DFT results

crystal & symmetry & system & theory & result & measured \\
\hline
Co6AgNi & P-6m2 & - & PET-OMat-S (machine-learned potential) & lowest zone-center optical phonon frequency (negative if imaginary) 97.40 1/cm & - \\
wurtzite lithium iodide & - & +2.4% biaxial strain in the (0001) plane & PBE & unit-cell parameter a 4.675 angstrom; lattice constant c 7.245 angstrom; theoretical density 3.241 g/cm³; mean nearest-neighbor separation 2.800 angstrom; minimum distance from I to its nearest neighbors 2.800 angstrom; d_max from I to its first coordination shell 2.822 angstrom & LiI (P63mc): a = 4.514, c = 7.311 Å (film, X-ray diffraction); unstrained LiI (Fm-3m): density 4.06 g/cm³ (activated scintillator) \\